First-principles data

crystal  symmetry  case  measured  functional  remark  result
Al2B2N3As  Pmm2  -  -  HSE06@PBE  -  computed E<sub>g</sub>^dir 1.634 eV
cubic KNbO<sub>3</sub>  -  +1.5% (001) biaxial strain  unstrained KNbO3 (P4mm): volume 12.98 Å³/atom (diffraction)  PBEsol  -  volume per atom 13.0 A^3/atom
ScAlO<sub>3</sub>  Cm, monoclinic  uniaxial strain ε = -2.4% along [001]  -  PBE  -  directionally averaged hole effective mass (harmonic mean) 2.808 m₀
ordered Sn<sub>1.5</sub>Ge<sub>0.5</sub>C  Imm2, orthorhombic  -  -  rev-vdW-DF2  -  volume per atom 19.9 A^3/atom
MoSeTe  P6<sub>3</sub>mc, hexagonal  -  -  PBE+D3(BJ)  -  unit cell dimension a 3.386 Å; unit-cell edge length c 13.17 Å; ρ<sub>calc</sub> 7.685 g cm⁻³; average nearest-neighbor distance 2.596 Å
CsLiCoF<sub>4</sub>  P2<sub>1</sub>/c, monoclinic  -  -  PBE+U  -  magnetization M 0.43 μB per atom
hexagonal La<sub>2</sub>O<sub>2</sub>S  P-3m1, trigonal  -  -  optB88-vdW  -  lowest ω<sub>opt</sub>(Γ) (< 0 if imaginary) 102.5 cm⁻¹
LiNbNCl  P-6m2, hexagonal  +0.8% (0001) biaxial strain  -  PBE+D3(BJ)  -  unit cell dimension a 3.082 Å; unit-cell edge length c 12.50 Å; ρ<sub>calc</sub> 4.820 g cm⁻³; average nearest-neighbor distance 2.245 Å; shortest Cl–neighbor distance in the first coordination shell 2.571 Å; d<sub>max</sub> from Cl to its first coordination shell 2.571 Å
BiTaO<sub>4</sub>  Cmmm, orthorhombic  -  -  vdW-DF-cx  doubtful  average electron effective mass 0.60 m₀
InGaAsSb  Ima2, orthorhombic  -  -  r2SCAN  -  formation enthalpy -0.28 eV atom⁻¹
YCuAs<sub>2</sub>  P4/nmm, tetragonal  -  -  PBE  -  computed band gap E<sub>g</sub> 0.00 eV
MoReTe<sub>4</sub>  P-6m2, hexagonal  -  -  rSCAN  -  DOS at E<sub>F</sub> 0.359 states/eV per atom; spin polarisation in the vicinity of the Fermi level 82.37 %; max. atomic spin moment m<sub>s</sub> 0.929 Bohr magnetons
SiGeC14  Imm2  +1.5% biaxial strain in the (001) plane  -  PBE  -  computed band gap E<sub>g</sub> 1.68 eV
WMoS2Se2  P-6m2  +1% biaxial strain in the (0001) plane  WMoS2Se2 (alloy, P63/mmc): optical gap 1.74 eV (nanostructure, UV-Vis absorbance)  PBE+D3(BJ)  -  computed E<sub>g</sub>^dir 1.046 eV
YSc<sub>2</sub>Ga<sub>2</sub>N<sub>5</sub>  R3m, rhombohedral  -  -  PBEsol  -  computed band gap E<sub>g</sub> 0.39 eV
Ga3Al3PAs5  P3m1  on the lattice of In3Al3PAs5  -  LDA  -  directionally averaged hole effective mass (harmonic mean) 0.074 m₀; arithmetic mean of the Voigt and Reuss shear moduli 39.77 GPa; VRH Young's modulus 92.18 GPa; second-order elastic constant C<sub>11</sub> 103.7 GPa; second-order elastic constant C<sub>12</sub> 19.63 GPa
ordered TiSe<sub>1.5</sub>Te<sub>0.5</sub>  P3m1, trigonal  -  -  rev-vdW-DF2  -  formation enthalpy -0.92 eV atom⁻¹
Co3Ni5Si3Ge  Pm  +3.38% shear strain between [001] and [100]  -  PBEsol  -  electronic density of states near the Fermi level (within about 0.4 eV) 0.630 states/eV per atom; energy relative to the unstrained structure 2.444 meV atom⁻¹; shearing stress (τ) 2.191 GPa
BaPbPBr  Pmm2, orthorhombic  -  -  HSE06  -  computed E<sub>g</sub>^dir 1.636 eV
ordered CdS<sub>0.5</sub>Se<sub>0.5</sub>  P3m1, trigonal  at 1.5 gigapascals  -  HSE06@PBE  -  computed band gap E<sub>g</sub> 1.67 eV
ordered GaP<sub>0.6</sub>As<sub>0.4</sub>  R3m, rhombohedral  -  -  PBEsol  -  unit cell dimension a 3.907 Å; unit-cell edge length c 47.85 Å; ρ<sub>calc</sub> 4.658 g cm⁻³; average nearest-neighbor distance 2.376 Å
Te  Pm-3m, cubic  +1% (001) biaxial strain  unstrained Te (P3121): volume 34.00 Å³/atom (diffraction)  PET-MAD-S 1.6 (machine-learned potential)  -  volume per atom 32.9 A^3/atom
ordered Mg<sub>0.5</sub>Zn<sub>0.5</sub>Se  Cm, monoclinic  +1.6% (100) biaxial strain, out-of-plane dimension fixed  -  r2SCAN  -  directionally averaged hole effective mass (harmonic mean) 0.533 m₀; energy relative to the unstrained structure 4.719 meV atom⁻¹; half-trace of the in-plane stress tensor (compression negative) 1.954 GPa
Sr<sub>2</sub>TiSnO<sub>6</sub>  I4/m, tetragonal  -  -  PBEsol  doubtful  directionally averaged hole effective mass (harmonic mean) 1.732 m₀